First-principles data

Calculations on Ca2Tb3Si3 (calcium terbium silicide) (Cmcm) with r2SCAN (remark: 4f moments left out) yield a largest atomic moment of 0.09 μB, a magnetisation of 0.05 T, a size of the spin polarisation at Fermi level of 45 % and a lead of parallel spins over the best other order of 102.5 meV per magnetic atom.
Calculations on Tl2CdPdF6 (Fm-3m) with r2SCAN yield a largest atomic moment of 1.39 μB, a magnetisation of 0.00 T and a lead of parallel spins over the best other order of -25 meV per magnetic atom.
With PBE, we obtain for TmCrO3 (Pnma) (remark: 4f moments left out) a largest atomic moment of 2.25 μB, a magnetisation of 0.00 T and a lead of parallel spins over the best other order of -36 meV per magnetic atom. In experiments on it, the ordered moment is 2.58 μB (for Cr, 4.2 K).
With r2SCAN, we obtain for Li4IrO4 (P2/m) (remark: the magnetic order is undecided) a largest atomic moment of 0.44 μB, a magnetisation of 0.00 T, a size of the spin polarisation at Fermi level of 0.0 % and a lead of parallel spins over the best other order of -3 meV per magnetic atom.
With r2SCAN, we obtain for the Mn-Fe-Sn compound Mn2FeSn3 (Cmmm) a largest atomic moment of 3.32 μB, a magnetisation of 0.00 T, a size of the spin polarisation at Fermi level of 0.0 % and a lead of parallel spins over the best other order of -7.6 meV per magnetic atom.
Calculations on AlMoF6 (Fm-3m) with PBE yield a largest atomic moment of 1.71 μB, a magnetisation of 0.00 T and a lead of parallel spins over the best other order of -3 meV per magnetic atom.
Calculations on pyrochlore Lu2V2O7 with HSE06 yield a largest atomic moment of 0.82 μB, a magnetisation of 0.19 T and a lead of parallel spins over the best other order of 5 meV per magnetic atom. When it is measured, the ordered moment is 0.95 μB (powder, for V, 5 K, SQUID saturation moment per V) and the saturation moment per atom is 0.169 μB (pyrochlore, 4.2 K).
With r2SCAN+U, we obtain for Li2NiMnO4 (P2/m) a largest atomic moment of 2.63 μB, a magnetisation of 0.00 T and a lead of parallel spins over the best other order of -34 meV per magnetic atom.